Simulation summary

- monoclinic Fe13O20 (P21/c): r2SCAN+U magnetization M 0.00 μB/atom
- rhombohedral In9Sn7OTe15 (R3m): r2SCAN+rVV10 magnetization M 0.00 μB/atom
- Ta13C12Sb2 (P-3m1): DFT-r2SCAN magnetization M 0.00 μB/atom
- Sr2HfGeO6 (I41/amd): DFT-PBEsol magnetization M 0.00 μB/atom
- rhombohedral Au2Ti6N5 (R-3m): DFT-r2SCAN magnetization M 0.00 μB/atom
- monoclinic Ca2Hf3O8 (C2/m): DFT-HSE06 magnetization M 0.00 μB/atom
- kagome Fe3Sn2: DFT-r2SCAN magnetization M 1.46 μB/atom [experiment: net moment 1.26 μB/atom (roughly, at 5 K, by magnetometry, on a single crystal)]
- hexagonal GST147 (P-3m1): vdW-DF-cx magnetization M 0.00 μB/atom